At the Tersoff (force field) level, beta-beryllium oxide (+4.5% uniaxial strain along [100]) shows a strain-induced change in total energy of 17.19 meV atom⁻¹ and a σ (uniaxial, tension positive) of 15.06 GPa. At the r2SCAN meta-GGA level, NiWTi2 in P4/mmm shows a basal-plane resistivity scaling figure of merit (ρ0λ) of 7.449 10⁻¹⁶ Ω m² and a ρλ along the c-axis of 14.49 10⁻¹⁶ Ω m². According to r2SCAN meta-GGA, AgAu3 in Pmm2 has a bulk resistivity at room temperature of 3.6 micro-ohm cm. According to GGA-PBEsol, NiPdLa2Sb2 in P-6m2 (remark: without LO-TO splitting) has a highest optical phonon frequency at Γ of 214 cm^-1. At the optB86b-vdW level, Sn2Ge3 in C2/m shows a D(E) averaged from about 0.2 eV below to about 0.2 eV above EF of 0.051 states/eV per atom. At the HSE06 hybrid DFT level, Al2FeMn in P4/mmm (-1% biaxial strain in the (100) plane) shows a magnetic moment per atom of 1.49 μB per atom. Measurements on unstrained Al2FeMn (alloy, Pm-3m) find a saturation moment per atom of 0.44 μB (2 K, SQUID). At the r2SCAN meta-GGA level, C15 V2Ta (+1.6% biaxial strain in the (111) plane, other dimensions held) shows a D(E) averaged from about 0.2 eV below to about 0.2 eV above EF of 1.634 states/eV per atom, a strain-induced change in total energy of 9.760 meV atom⁻¹ and an average in-plane normal stress (+ tensile, − compressive) of 6.400 GPa. At the rVV10 level, Al2C in P63/mmc (remark: doubtful) shows a D(E) averaged from about 0.2 eV below to about 0.2 eV above EF of 0.050 states/eV per atom. At the optB86b-vdW level, Sr4SbCl5 in Immm shows a conduction-band effective mass of 0.37 m_0. At the SevenNet-0 (machine-learned potential) level, PbPdYLi in F-43m shows a compression modulus of 75 GPa. According to PET-OMat-S+D3(BJ) (machine-learned potential), CdIn2GeSbAs3 in Cm has a formation enthalpy of -0.05 eV atom⁻¹. At the DFT-LDA level, boron nitride in Fmm2 shows a mean atomic volume of 8.5 A^3/atom. Experiment gives BN (F-43m) a volume of 5.91 Å³/atom (diffraction). At the GGA-PBEsol level, epsilon1-copper germanide (+1.5% biaxial strain in the (001) plane) (remark: without LO-TO splitting) shows a highest optical phonon frequency at Γ of 230 cm^-1. According to GGA-PBEsol, NiMoTi in I4mm has a formation enthalpy of -0.14 eV atom⁻¹. At the rVV10 level, HfSnS4 in C2/m (remark: without LO-TO splitting) shows a highest optical phonon frequency at Γ of 318 cm^-1. According to G0W0+BSE, MgSiO3 in R32 (at 2 GPa) has a refractive index at 589 nm including excitonic effects of 1.740. When MgSiO3 (enstatite) at ambient pressure is measured, the refractive index is 1.66 (at 589 nm, single listed value). At the r²SCAN+D3(BJ) level, CuRuTa2 in Cmmm shows a formation enthalpy of -0.10 eV atom⁻¹. At the rigid-ion Morse (force field) level, barium zincate in P3121 (-1.2% uniaxial strain along [0001]) shows a strain-induced change in total energy of 0.445 meV atom⁻¹ and a σ (uniaxial, tension positive) of -0.702 GPa. According to r²SCAN+SOC, Zr3Ta2HfN6 in P-6m2 has a formation enthalpy of -1.64 eV atom⁻¹. According to GGA-PBEsol, Zn3MgTe4 in P-43m (-1.5% biaxial strain in the (110) plane) has a mean atomic volume of 28.7 A^3/atom. According to GGA-PBEsol, Lu2Mn3NiSn4 in C222 has a ⟨dNN⟩ of 2.667 Å, a lattice parameter along the a axis of 5.736 Å, a lattice constant b of 11.74 Å, a c lattice constant of 5.734 Å and an average of the 5 shortest interatomic distances from the Sn site of 2.595 Å. At the HSE06 hybrid DFT level, AlAuTi in Immm shows a D(E) averaged from about 0.2 eV below to about 0.2 eV above EF of 0.606 states/eV per atom. At the DD-RSH-CAM level, scheelite-type strontium molybdate in I41/a shows a computed smallest direct gap of 7.027 eV. According to GGA-PBEsol, strontium orthosilicate in Fddd has a formation enthalpy of -3.07 eV atom⁻¹. As measured, Sr2SiO4 (phase not stated) has a formation enthalpy of -2304.5 kJ/mol (298 K).